chalcopyrite MgSiN2 (space group I-42d), at 5 GPa | WC | volume: 10.4 Å³ per atom
MgSnO3 (space group P21/m), +1.5% biaxial strain in the (001) plane | HSE06+D3(BJ) | volume: 13.6 Å³ per atom
BeCd₃SeTe₃ (space group P3m1) | r²SCAN | volume: 30.4 Å³ per atom
TeSeO₄ (space group Pmc2₁) | rVV10 | volume: 15.2 Å³ per atom; vs experimental value: TeSeO4 (P1): volume 15.14 Å³/atom (diffraction)
TiNiSi4 (space group R-3m), -1.5% uniaxial strain along [11-20] | PBEsol | volume: 14.4 Å³ per atom
Zr₆NiGa₂ (space group P-62m) | PET-OMat-S (machine-learned potential) | volume: 20.0 Å³ per atom
Al₅Ge₃ (space group P1) | MACE-MPA-0 (machine-learned potential) | volume: 20.9 Å³ per atom
MgAl₅ (space group P1) | MS-B86bl | volume: 17.6 Å³ per atom
Sc₂NbZn (space group P4/mmm) | MACE-MPA-0 (machine-learned potential) | volume: 19.9 Å³ per atom
InGaAl₄P₆ (space group P3m1), -3% biaxial strain in the (0001) plane | r²SCAN | volume: 20.4 Å³ per atom
Nb₆IrNi (space group Pm-3) | SCAN | volume: 16.7 Å³ per atom
Tl₅P₃S₃ (space group Pmm2) | PET-OMat-S (machine-learned potential) | volume: 29.9 Å³ per atom
cubic boron nitride, +1% uniaxial strain along [001] | LDA | volume: 5.8 Å³ per atom; vs experimental value: unstrained BN (F-43m): volume 5.91 Å³/atom (diffraction)
Cd₂Pb₃S₂Te₃ (space group R3m) | LDA | volume: 34.2 Å³ per atom
ZnSnP2 (space group P-4m2) | MS2 | volume: 22.5 Å³ per atom
RbLiSnCl₆ (space group P312), at 2 GPa | PET-OMat-S (machine-learned potential) | volume: 27.8 Å³ per atom